crystal & space group & experimental value & functional & volume [Å³ per atom] \\
\hline
Ba5(BO3)3(CN) & C222_1, orthorhombic & - & DFT-r2SCAN & 16.3 \\
FeTiSbO6 & P4_2nm, tetragonal & - & r2SCAN+U+rVV10 & 10.8 \\
Tm3InN & Pm-3m & volume 20.87 Å³/atom (diffraction) & r2SCAN+rVV10 & 20.5 \\
Sr2Hf3O8 & C2/m & - & PBE0 & 15.2 \\
Ca2PtZn & Amm2, orthorhombic & - & DFT-r2SCAN & 24.4 \\
Ca4S3 & R-3m, rhombohedral & - & rev-vdW-DF2 & 25.5 \\
As2Se3 & P2_1/c, monoclinic & volume 25.62 Å³/atom (diffraction) & HSE06+D3 & 23.7 \\
Ca2YAu3 & Cmcm, orthorhombic & - & r2SCAN+rVV10 & 24.3 \\
ScAl2B6 & P6/mmm, hexagonal & - & DFT-r2SCAN & 8.9 \\
CuGe2As3 & Cc, monoclinic & - & DFT-r2SCAN & 22.0 \\
BiRuTe & P21/c & - & DFT-r2SCAN & 23.6 \\
Ba2TeCl2 & P-3m1, trigonal & - & r2SCAN+rVV10 & 36.6 \\
LaS5 & Cmcm, orthorhombic & - & r2SCAN+D4 & 24.7 \\
CuHg2InSe4 & I-42m, tetragonal & - & DFT-HSE06 & 27.1 \\
PtSi2 & Pnnm, orthorhombic & - & DFT-r2SCAN & 16.0 \\
WGeAs & C2/m & - & DFT-r2SCAN & 16.9 \\
Ag2ZrTe3 & C2/m, monoclinic & - & r2SCAN+rVV10 & 27.8 \\
Sc3InS6 & R3, rhombohedral & - & DFT-HSE06 & 21.4 \\
Y6As5S & C2/m, monoclinic & - & DFT-r2SCAN & 24.1 \\
BaAuSb & P6_3/mmc, hexagonal & volume 30.26 Å³/atom (293 K, diffraction) & DFT-r2SCAN & 31.3 \\
Dy3Pd2In3 & Cmcm & - & r2SCAN+rVV10 & 23.1 \\
BaSrMgO3 & C2/c, monoclinic & - & DFT-HSE06 & 16.5 \\
La2SbO & P4/nmm & - & r2SCAN+rVV10 & 25.7 \\
SrRhAl4 & Pmma, orthorhombic & - & DFT-r2SCAN & 19.7 \\